DFT results

DFT (r2SCAN) run on Al3CN3Si (P3m1) finished: V/N = 10.4 Å³/atom
DFT (r2SCAN) run on Gd2Ru5B4 (Fmmm) finished: V/N = 13.8 Å³/atom
DFT (r2SCAN) run on CNTh2 (R-3m) finished: V/N = 18.4 Å³/atom
r2SCAN+rVV10 run on BiKO2 (C2/c) finished: V/N = 18.4 Å³/atom [expt.: volume = 18.92 Å³/atom (diffraction)]
DFT (r2SCAN) run on B4UW (Cmmm) finished: V/N = 10.6 Å³/atom
DFT-PBE run on BiO2 (P-3m1) finished: V/N = 20.2 Å³/atom [expt.: BiO2 (P21/m): volume = 23.80 Å³/atom (298 K, diffraction)]
DFT (r2SCAN) run on B2 CoTi (Pm-3m) finished: V/N = 13.3 Å³/atom
r2SCAN+D4 run on Ir2Sb2ThZr (I-42d) finished: V/N = 23.2 Å³/atom